LAK predicts that SnZrGe2O7 (C2) has a mean electron mass of 1.79 m_e.

PBEsol+D3(BJ) gives Rb4HFBr2 (P2/m) (remark: doubtful: it includes the strain energy of another functional's geometry) an energy of formation of -1.7 eV/atom.

PET-MAD-S 1.6+D3(BJ) (machine-learned potential) gives BaSr<sub>2</sub>Al<sub>2</sub>MoO<sub>9</sub> (P-3m1) an elastic constant C44 of 82.04 GPa, a highest zone-centre vibration of the computed cell of 799.3 cm⁻¹, an energy of mixing from Sr3Al2MoO9 and Ba3Al2MoO9 in the P-3m1 structure of 11.44 meV/atom, a Poisson's ratio (Hill average) of 0.245, a longitudinal speed of sound in a polycrystal of 7.203 km/s and a transverse speed of sound in a polycrystal of 4.184 km/s.

vdW-DF2 gives HfPd (P21/m) a density of states within about 0.2 eV of the Fermi level of 0.735 states/eV per atom and a mean Fermi velocity of 2.852 10⁵ m/s.

PBEsol gives MgZn4Se3Te2 (R3m) (+1% biaxial strain in the (0001) plane) an energy relative to the unstrained cell of 1.595 meV/atom and a mean in-plane stress, positive in tension of 0.992 GPa.

r2SCAN-L gives HfTa<sub>3</sub>Nb<sub>4</sub> (P4/mmm) a volume of 19 Å³/atom.

PBEsol predicts that LiZnSbO<sub>4</sub> (I-4) has a shear modulus (Hill average) of 14.89 GPa, a Young's modulus (Hill average) of 40.23 GPa, an elastic constant C11 of 44.27 GPa, an elastic constant C12 of 38.85 GPa and an elastic constant C13 of 53.10 GPa.

PET-OMat-S (machine-learned potential) predicts that ScGaAlN<sub>3</sub> (P3m1) (uniaxially strained by -0.5% along [1-100]) has an energy relative to the unstrained cell of 0.233 meV/atom and a uniaxial stress, positive in tension of -1.626 GPa.

SCAN+rVV10 gives LiCaZrAu (F-43m) a volume of 21 Å³/atom.

LDA gives InO (I4/mmm) a volume of 17 Å³/atom.

HISS predicts that Ir<sub>5</sub>Co (P4/mmm) has a net moment of 0.4 μB/atom.

PBEsol gives monoclinic AlNbO<sub>4</sub> (C2/m) a lowest optical phonon at the zone centre (negative if imaginary) of 120.3 cm⁻¹, a mean lattice thermal conductivity at 300 K of 15.94 W/(m K) and a mean lattice thermal conductivity at 300 K with a single isotope of each element of 15.95 W/(m K). Experimentally, AlNbO4 (C2/m) has a thermal conductivity of 2 W/(m K) (polycrystal, 90.6% dense, 298 K, laser flash with DSC heat capacity).

EV93 predicts that Ag<sub>2</sub>SiSe<sub>3</sub> (P2<sub>1</sub>/c) (uniaxially strained by -3.6% along [010]) has a computed band gap of 1.3 eV.

DD-r2SCANH predicts that CaWO<sub>4</sub> (I4<sub>1</sub>/a) (under +1.5% shear between [001] and [110]) has a computed band gap of 7.0 eV.

r2SCAN+D3(BJ) predicts that MgSiO<sub>3</sub> (P2<sub>1</sub>/m) has a volume of 11 Å³/atom. Experiment gives MgSiO3 (Pbca) a volume of 10.39 Å³/atom (diffraction).

MACE-MPA-0+D3(BJ) (machine-learned potential) predicts that wolframite-type GaTaO<sub>4</sub> (-2.4% equibiaxial strain in (001)) has a volume of 10 Å³/atom.

HSE06 predicts that In<sub>2</sub>GaNAs<sub>2</sub> (P3m1) has a density of states within about 0.2 eV of the Fermi level of 0.061 states/eV per atom, a shear modulus (Hill average) of 34.29 GPa, a Young's modulus (Hill average) of 89.54 GPa, an elastic constant C11 of 123.7 GPa, an elastic constant C12 of 52.51 GPa and an elastic constant C13 of 44.29 GPa.

r2SCAN gives Cs<sub>2</sub>TeCl<sub>4</sub>Br<sub>2</sub> (I4/mmm) a lattice constant a of 7.660 Å, a lattice constant c of 10.59 Å, a density of 3.714 g/cm³ and a mean distance to the nearest neighbour of 2.869 Å.

SOGGA11 gives Zr<sub>3</sub>CN<sub>2</sub> (Cm) (at the lattice parameters of Nb<sub>3</sub>CN<sub>2</sub>) a computed band gap of 0.0 eV.

PBEsol predicts that Ag<sub>2</sub>SnTe<sub>3</sub> (Cmc2<sub>1</sub>) has a bulk modulus of 44 GPa.

PBEsol gives Ti<sub>4</sub>RuPd (P4/mmm) (-1% equibiaxial strain in (001)) (remark: doubtful: the average over energy may be far from the value at the Fermi level itself, and can even change the other way) a density of states within about 0.2 eV of the Fermi level of 0.680 states/eV per atom.

PET-MAD-S 1.6 (machine-learned potential) predicts that HgZn<sub>5</sub>S<sub>6</sub> (C222) has a volume of 21 Å³/atom.

HSE06 gives Rb<sub>3</sub>NaCuI<sub>5</sub> (Imm2) a highest zone-centre vibration of the computed cell of 199.6 cm⁻¹.

optB88-vdW gives LaAlSe<sub>2</sub> (Pmn2<sub>1</sub>) (remark: doubtful: it includes the strain energy of another functional's geometry) an energy of formation of -1.4 eV/atom.